Simulation summary

Calculations on ordered Mg0.4Zn0.6S0.4Se0.6 [Imm2, orthorhombic] ((010) in-plane biaxial strain of +2%) with DD-r2SCANH+SOC yield a computed smallest direct gap of 3.349 eV.

With r²SCAN, we obtain for Ga2Fe6N [P4/mmm, tetragonal] a density of states within about 0.2 eV of the Fermi level of 0.516 states/eV per atom, a spin polarisation near the Fermi level of -47.08 % and a largest spin moment on one atom of 2.702 μB.

Calculations on SnMoSe4 [Imm2, orthorhombic] with HSE06 yield a magnetic moment of 0.25 μB per atom.

Calculations on Ni2Rh3 [R-3m, rhombohedral] with revTPSS (remark: doubtful: it includes the strain energy of another functional's geometry) yield a formation energy of 0.08 eV per atom.

With HSE06+D3(BJ), we obtain for C26H12Br4FeO2S12 [C2/c, monoclinic] ((001) in-plane biaxial strain of -2%) a magnetic moment of 0.07 μB per atom.

When CO2 (Pa-3) at ambient pressure is measured, the volume is 14.82 Å³/atom (150 K, diffraction). With rVV10, we obtain for CO2 [P4_2/mnm, tetragonal] (P = 2 GPa) a volume of 12.1 Å³ per atom.

With HSE06, we obtain for NbYSe4 [I4_1/a, tetragonal] (P = 4 GPa) a computed smallest direct gap of 1.059 eV.

With PBEsol, we obtain for Cd3Mg2Se5 [Imm2] a bulk modulus of 50 GPa.